First-principles data

Within DFT-r2SCAN, NaLi3Cl4 (Imm2) is found to have a V/N of 21 Å³/atom.
Within DFT-PBEsol, trigonal BaBiAsO<sub>6</sub> (P312, trigonal) is found to have a V/N of 15 Å³/atom.
γ''-NbNi<sub>3</sub> (+1% strain applied along the [110] axis) was studied in PET-OMat-S (machine-learned potential), where its V/N equals 12 Å³/atom. When unstrained NbNi3 (I4/mmm) is measured, the volume is 12.14 Å³/atom (diffraction).
Y2TeS (P63/mmc) was studied in DFT-PBEsol, where its V/N equals 24 Å³/atom.
Within DFT-r2SCAN, RhNiCu6 (P4/mmm) is found to have a V/N of 12 Å³/atom.
monoclinic ordered In<sub>0.25</sub>Al<sub>0.75</sub>N (Pm, monoclinic) (under biaxial strain of +2% in the (010) plane) was studied in DFT-r2SCAN, where its V/N equals 12 Å³/atom.
In2Ga3BAs6 (Pmm2) was studied in optB88-vdW, where its V/N equals 24 Å³/atom.
orthorhombic ordered In<sub>0.25</sub>Ga<sub>0.75</sub>P<sub>0.25</sub>Sb<sub>0.5</sub>As<sub>0.25</sub> (Pmm2, orthorhombic) (-1% strain applied along the [001] axis) was studied in SevenNet-l3i5 (machine-learned potential), where its V/N equals 27 Å³/atom.